Computed values

[SevenNet-l3i5 (machine-learned potential)] RuWCN in P3m1: volume per atom = 10.6 Å3/atom
[SevenNet-l3i5 (machine-learned potential)] SnSiO4 in C2, +1.5% biaxial strain in the (100) plane: volume per atom = 19.8 Å3/atom
[PBEsol] Zn3Al2S6 in R3: volume per atom = 20.2 Å3/atom
[PBEsol] Si8C5Ge3 in Cm: volume per atom = 13.6 Å3/atom
[PBEsol] ZnSnAsSb in R3m, uniaxial [1-100] strain of -2%: volume per atom = 27.5 Å3/atom
[PBE] Heusler MnNi2Sb in Fm-3m: volume per atom = 13.9 Å3/atom [experimental value: volume 13.50 Å³/atom (diffraction)]
[PBE] MgZn2O3 in Cmc21, uniaxial [010] strain of +0.8%: volume per atom = 12.4 Å3/atom
[PBE] trihafnium tetranitride in I-43d: volume per atom = 15.8 Å3/atom
[PBEsol] Hg4S3Te in I-42m, Fmm2 order: volume per atom = 27.6 Å3/atom
[PET-MAD-S 1.6 (machine-learned potential)] Rb2PbZnBr6 in P4/mmm, at a pressure of 1.5 GPa: volume per atom = 33.6 Å3/atom
[LDA] δ-titanium dihydride, at a pressure of 6 GPa: volume per atom = 6.6 Å3/atom [experimental value: TiH2 (Fm-3m) at ambient pressure: volume 7.25 Å³/atom (diffraction)]
[PBEsol] bismuth nickel oxide in R3c, -1% (0001) biaxial strain: volume per atom = 11.0 Å3/atom
[PBEsol] LiScN2Cl2 in P21/c: volume per atom = 19.4 Å3/atom
[AM05] Cs2HfCl6 in Fm-3m: volume per atom = 33.8 Å3/atom
[PBE] Sn3Si5 in R3m: volume per atom = 26.0 Å3/atom
[GFN1-xTB (tight binding)] FeSi-type cobalt monosilicide, +1% (001) biaxial strain: volume per atom = 11.6 Å3/atom
[PBEsol] VCo3Si4 in R3: volume per atom = 11.3 Å3/atom
[PBEsol] V3Re in P4/mmm: volume per atom = 13.2 Å3/atom
[LDA] hcp copper, +1% (0001) biaxial strain: volume per atom = 11.1 Å3/atom [experimental value: unstrained Cu (Fm-3m): volume 11.81 Å³/atom (diffraction)]
[r2SCAN] AuCNS in P63mc: volume per atom = 21.1 Å3/atom
[PBE] Au4InAs in F-43m: volume per atom = 20.3 Å3/atom
[GFN1-xTB (tight binding)] Mo2SSe3 in P3m1 (remark: doubtful: it relaxed to a cell whose proportions differ from the given one's by over 8%): volume per atom = 19.6 Å3/atom
[LDA] Si5C7 in Amm2, at 0.5 GPa: volume per atom = 12.5 Å3/atom
[LDA] CdPbPCl in P3m1: volume per atom = 23.2 Å3/atom
[LDA] ordered In0.25Ga0.75As0.5Sb0.5 in R3m: volume per atom = 26.4 Å3/atom
[AM05] CsRbF2 in P4/mmm: volume per atom = 22.2 Å3/atom
[PBE] ordered Hf0.25Zr0.25Ti0.5N in R3m: volume per atom = 10.8 Å3/atom
[r2SCAN] ordered Hf0.5Ti0.5NbO4 in Pm, at a pressure of 8 GPa: volume per atom = 11.3 Å3/atom
[SevenNet-l3i5 (machine-learned potential)] FeCoPtNi in Pmmm, -0.75% biaxial strain in the (001) plane: volume per atom = 12.2 Å3/atom
[LDA] B20 MnSi in P213, -1.6% uniaxial strain along [111]: volume per atom = 10.8 Å3/atom [experimental value: unstrained MnSi (P213): volume 11.82 Å³/atom (diffraction)]
[r2SCAN] Hf2ZrNbO8 in R3m: volume per atom = 10.7 Å3/atom
[r2SCAN+rVV10] ZrMoSe3Te in P3m1: volume per atom = 24.1 Å3/atom